Simulation summary

compound  symmetry  system  theory  remark  result  experimental value
monoclinic Ge<sub>4</sub>O<sub>9</sub>Pb  C2  neutral Pb<sub>Ge</sub> (site 2 of 3), 28-atom cell  revM11  -  calculated widest gap near the Fermi level 9.558 eV; calculated gap between filled and empty levels 9.558 eV  -
trigonal AlMo<sub>2</sub>  P-3m1  neutral V<sub>Mo</sub>, 27-atom cell, Al-rich  r2SCAN+SOC  -  defect formation energy 2.02 eV  -
orthorhombic IrScY  Pnma  (001) surface, 12.8 Å film  HISS  -  calculated band gap 0.00 eV  -
tetragonal Ru<sub>3</sub>ScTi<sub>2</sub>  P4/mmm  -  PBEsol  -  density of states within about 0.4 eV of the Fermi level 0.433 states/eV per atom  -
orthorhombic FeNTi<sub>3</sub>  Cmcm  (110) surface, 8.6 Å film  PBEsol  -  surface energy 2.51 J/m²  -
SrRh2As2  I4/mmm  -  OFR2  -  density of states within about 0.2 eV of the Fermi level 0.689 states/eV per atom  -
tetragonal AgCu<sub>3</sub>  P4/mmm  -  HSE06  -  density of states within about 0.4 eV of the Fermi level 0.232 states/eV per atom  -
rhombohedral Al<sub>2</sub>In<sub>3</sub>N<sub>5</sub>  R-3m  neutral V<sub>In</sub> (site 2 of 2), 40-atom cell  LDA  -  calculated widest gap near the Fermi level 1.386 eV; calculated gap between filled and empty levels 0.000 eV  Al0.40In0.60N (alloy, P63mc): optical gap 2.3 eV (film, 298 K, apparent gap, high residual carrier concentration, optical transmittance)
monoclinic ClSTl<sub>3</sub>  C2/m  Pb<sub>Tl</sub> (next to 3 S), 1 in 18  rMS-RPBEl  doubtful: it includes the strain energy of another functional's geometry  substitution energy 0.40 eV  -
(101) U₂N₂Te surface  I4/mmm  t_film = 11.0 Å  PBEsol+SOC  -  net moment 0.67 μB per atom  -
GeSi15  R3  neutral Si vacancy (site 6 of 7), 32-atom cell  HSE06  -  density of states within about 0.4 eV of the Fermi level 0.142 states/eV per atom  -
monoclinic Cd<sub>5</sub>HgS<sub>3</sub>SeTe<sub>2</sub>  Cm  -  PBEsol  -  energy of formation -0.45 eV per atom  -
LiSc2NbO6  R3  W substituting for Nb, 1 in 4  r2SCAN+D3(BJ)-ATM  doubtful: differences from other cells or methods may come from unequal k-meshes, smearings or other settings  largest spin moment on one atom 0.406 μB  -
TaFe2Ni9  P4/mmm  neutral Fe vacancy, 48-atom cell  r²SCAN  -  density of states within about 0.4 eV of the Fermi level 0.529 states/eV per atom; spin polarisation near the Fermi level -48.66 %; net spin moment of the cell 38.45 μB; largest spin moment on one atom 3.311 μB  -
tetragonal CoNiP<sub>2</sub>Sr  I-4m2  neutral V<sub>Ni</sub>, 25-atom cell  PBEsol+DMFT  -  largest lasting moment of a d shell in the paramagnet 0.265 μB; largest instantaneous moment of a d shell 1.405 μB  -
monoclinic Al<sub>6</sub>P<sub>5</sub>Sb  C2  (100) surface, 17.7 Å film  HSE06  -  mean distance to the nearest neighbour 2.378 Å; distance between the film's outermost nuclei 16.17 Å; shortest distance between two atoms 2.327 Å  -
rhombohedral Ba<sub>4</sub>SrTe<sub>5</sub>  R-3m  -  HSE06  -  calculated widest gap near the Fermi level 2.334 eV; calculated gap between filled and empty levels 2.334 eV  -
rhombohedral AgAu<sub>3</sub>Sn<sub>3</sub>  R-3  (0001) surface, 11.5 Å film  PBEsol  -  surface energy 0.43 J/m²  -
monoclinic GeHfO<sub>8</sub>Ti<sub>2</sub>  Cm  In<sub>Ti</sub> (5-fold site), 1 in 6  PBEsol  -  substitution energy 6.50 eV  -
hexagonal CoIn<sub>3</sub>Y<sub>8</sub>  P6<sub>3</sub>mc  neutral V<sub>Y</sub> (site 2 of 4), 24-atom cell, from the pure elements  BEEF-vdW  doubtful: it includes the strain energy of another functional's geometry  defect formation energy 2.19 eV  -
orthorhombic AlInZnZr  Pmmm  -  r²SCAN  -  lattice constant a 4.134 Å; lattice constant b 4.170 Å; lattice constant c 4.255 Å  -
laurionite-type HIOPb  -  (010) surface, 4.2 Å film  r2SCAN+rVV10  doubtful: it includes the strain energy of another functional's geometry  surface energy 0.30 J/m²  -
RhCu3Al6  P3m1  (11-20) surface, 8.3 Å film  r2SCAN+D3(BJ)  -  work function 4.70 eV  -
monoclinic Cu<sub>2</sub>GeS<sub>3</sub>  Cc  -  PBEsol+D3(BJ)  -  calculated band gap 0.32 eV  band gap 1.65 eV (powder, 295 K, quantum-efficiency edge)
TiHf2NbC4  R3m  (11-20) surface, 8.0 Å film  BEEF-vdW  -  density of states within about 0.2 eV of the Fermi level 0.325 states/eV per atom  -
monoclinic Cu<sub>8</sub>Ru<sub>3</sub>  C2/m  Mn<sub>Ru</sub> (next to 11 Cu and 1 Ru), 1 in 9  MACE-MPA-0 (machine-learned potential)  -  substitution energy -0.98 eV  -
tetragonal AgAlAu<sub>2</sub>Te<sub>4</sub>  I-42m  neutral V<sub>Te</sub>, 32-atom cell, from the pure elements  r²SCAN  -  defect formation energy 1.27 eV  -
L10 AuCu  -  Ag<sub>Au</sub>, 25% Ag  r²SCAN  -  density of states within about 0.4 eV of the Fermi level 0.287 states/eV per atom  -
tetragonal Ni<sub>2</sub>Se<sub>4</sub>Zn  I4<sub>1</sub>/amd  Al<sub>Zn</sub>, 1 in 4  OFR2  doubtful: it includes the strain energy of another functional's geometry  substitution energy -0.41 eV  -
trigonal Al<sub>2</sub>C<sub>2</sub>Ti<sub>3</sub>W  P3m1  (11-20) surface, 6.0 Å film  r2SCAN+SOC  doubtful: it includes the strain energy of another functional's geometry  surface energy 2.65 J/m²  -
WFe2Al  P4/mmm  (110) surface, 4.0 Å film  r²SCAN  -  net moment 1.13 μB per atom  -
antifluorite Mg2Ge  Fm-3m  (111) surface, 7.4 Å film  PBEsol+D3(BJ)  doubtful: it includes the strain energy of another functional's geometry  surface energy 0.91 J/m²  -